{"formula": "In4B3Sb3As4", "sg": "R3m", "xc": "MS1", "remark": "doubtful: it includes the strain energy of another functional's geometry", "enthalpy of formation [eV atom⁻¹]": 0.28}
{"formula": "HgCd₂MgSe₄", "sg": "I4̄2m", "case": "+2.4% biaxial strain parallel to (001), zero out-of-plane strain", "xc": "DFT-HSE06", "mean NN distance [Å]": 2.657, "shortest Cd nearest-neighbour distance [Å]": 2.698, "longest center-to-vertex distance in the Cd coordination polyhedron [Å]": 2.698}
{"formula": "AlBP2", "sg": "R3m", "case": "at 1.5 GPa", "xc": "N12-SX", "calculated lowest direct bandgap [eV]": 2.601}
{"formula": "Bi₄S₃SeTe₂", "sg": "R3m", "xc": "r²SCAN+D3(BJ)", "remark": "without LO-TO splitting", "highest-frequency Γ mode without LO–TO splitting [1/cm]": 241}
{"formula": "V₂CGe", "sg": "R3̄m", "xc": "r²SCAN+SOC", "density of electronic states g(E) within roughly 0.2 eV on either side of the Fermi level [states/eV per atom]": 0.905, "average Fermi velocity [10⁵ m/s]": 3.391}
{"formula": "wurtzite CdS", "sg": "P6₃mc", "case": "-2% axial strain in the [0001] direction", "xc": "DFT-r2SCAN", "remark": "without LO-TO splitting", "highest-frequency Γ mode without LO–TO splitting [1/cm]": 298, "observed": "CdS (F-43m): highest zone-centre phonon = 246 cm⁻¹ (film, 4.1 nm, 100 K, in situ resonant Raman)"}
{"formula": "zinc-blende MgSe", "case": "+1.5% isotropic strain within the (111) plane", "xc": "DFT-r2SCAN", "unit-cell edge length a [Å]": 5.976, "mass per unit volume [g/cc]": 3.216, "mean NN distance [Å]": 2.575, "shortest Mg nearest-neighbour distance [Å]": 2.575, "longest center-to-vertex distance in the Mg coordination polyhedron [Å]": 2.592, "strain component in the direction normal to (111) [%]": -1.135, "observed": "unstrained MgSe (phase not stated): density = 4.21 g/cm³"}
{"formula": "InCuCd₂S₄", "sg": "I4̄2m", "xc": "DFT-PBEsol", "G_VRH [GPa]": 21.64, "Young's modulus (Voigt–Reuss–Hill average) [GPa]": 58.71, "c11 [GPa]": 83.12, "c12 [GPa]": 59.28, "c13 [GPa]": 60.16}